Simulation summary

Within DFT (PBEsol), CoCu2In in P4mm is found to have an average DOS within approximately ±0.2 eV of the Fermi level of 0.708 states/eV per atom, an average electron speed at the Fermi level of 3.343 10⁵ m/s, a spin polarization around the Fermi energy of -24.01 % and a highest spin magnetic moment among all atomic sites of 0.598 Bohr magnetons.
Within DFT (PBEsol), Sc2AlGaO6 in Cm, no. 8 is found to have a calculated band gap of 3.83 eV.
Ba2LaAg3O7 in Pmmm was studied in MACE-MPA-0 (machine-learned potential), where its lowest Γ-point phonon frequency excluding acoustic modes (imaginary reported as negative) equals -70.21 cm-1.
NbTi3Si4 in Pmmm, no. 47 was studied in DFT (PBEsol), where its heat of formation equals -0.57 eV atom⁻¹.
Within DFT (r2SCAN), rammelsbergite (NiAs2) in Pnnm, no. 58 (biaxially strained by +1.6% in the (001) plane) is found to have a first-shell As bond distance (max.) of 2.470 Å and an ε⊥ (normal to the (001) plane) of -1.520 %.
perovskite CaMnO3 in Pnma, no. 62 (ferromagnetic) was studied in DFT (LDA), where its highest spin magnetic moment among all atomic sites equals 2.476 Bohr magnetons. Experimentally, CaMnO3 (Pnma) has an ordered moment of 2.6 μB (for Mn).
Within PET-OMat-S (machine-learned potential), TiWZrC2 in R3m is found to have a Hill shear modulus of 117.0 GPa, a Young's modulus (Voigt–Reuss–Hill average) of 295.8 GPa, a single-crystal elastic constant C11 of 397.4 GPa, a single-crystal elastic constant C12 of 109.1 GPa, a single-crystal elastic constant C13 of 125.2 GPa and a single-crystal elastic constant C33 of 369.3 GPa.
Au in Im-3m was studied in DFT (r2SCAN), where its volume equals 17.6 Å3/atom. As measured, Au (Fm-3m) has a volume of 16.88 Å³/atom (293 K, diffraction).
Within PBE+D3(BJ), TaW3S8 in Cm, no. 8 (biaxially strained by -1% in the (100) plane) is found to have a cell length a of 12.06 Å, a unit-cell parameter b of 3.167 Å, a lattice parameter c of 10.98 Å, a volumetric mass density of 7.923 g/cc, a mean nearest-neighbor separation of 2.405 Å and a shortest Ta–neighbor distance in the first coordination shell of 2.432 Å.
Within DFT (PBE), Co3ZnF8 in P2/m, no. 10 (uniaxial [010] strain of -3%) is found to have a total magnetic moment per atom of 0.75 μB per atom.
Within DFT (PBE), MnFe2Co9 in P4/mmm, no. 123 is found to have a heat of formation of 0.04 eV atom⁻¹.
Within DFT (PBE), Na2Nb2O3Se3 in R3, no. 146 is found to have a calculated band gap of 0.65 eV.
Within HSE06@PBE, Cs2SeBr6 in Fm-3m, no. 225 (biaxially strained by -0.5% in the (001) plane) is found to have a calculated band gap of 2.56 eV.
MoCrO6 in Amm2, no. 38 was studied in PET-OMAD-S (machine-learned potential), where its volume equals 13.8 Å3/atom.
rock-salt CdTe in Fm-3m was studied in DFT (r2SCAN), where its average DOS within approximately ±0.2 eV of the Fermi level equals 0.334 states/eV per atom and its average electron speed at the Fermi level equals 5.254 10⁵ m/s.
Within DFT (r2SCAN), Pb2Hf2N3F3 in Pmmm, no. 47 is found to have a volume of 14.8 Å3/atom.